As measured, Ta2O5 (Amm2) has a band gap of 4.0 eV (powder, diffuse reflectance).
Q: What does HSE06@PBE give for Ta2O5 in C2/m?
A: The calculated E<sub>g</sub>^dir is 3.893 eV.

Experiment gives bulk ZrO2 (monoclinic, P21/c) a smallest direct gap of 5.3 eV (electron energy loss spectroscopy).
Task: estimate the HSE06@PBE result for the (100) surface of orthorhombic zirconium dioxide in Pca2<sub>1</sub> (t<sub>film</sub> = 8.0 Å).
Answer: calculated E<sub>g</sub>^dir 5.585 eV

Q: What does DFT-LDA give for the (100) surface of tetragonal Si<sub>5</sub>C in I-4m2 (hydrogen-terminated film, 5.4 Å thick)?
A: The calculated E<sub>g</sub>^dir is 0.433 eV.

Q: What does HSEsol give for a (0001)-oriented film of magnesium metastannate (t ≈ 10 Å, outermost Mg atoms replaced with Cd)?
A: The calculated E<sub>g</sub>^dir is 3.564 eV.